Crystal; Space group; Method; Maximum spin moment within an atomic sphere [μB]; observed
CoIr₂Pd; R3̄m; r2SCAN meta-GGA; 2.12; -
manganese gallium selenide; I4̄2m; r2SCAN meta-GGA; 4.27; MnGa2Se4 (I-4): ordered moment = 4.8 μB (for Mn, neutron powder diffraction at 4.2 and 3 K)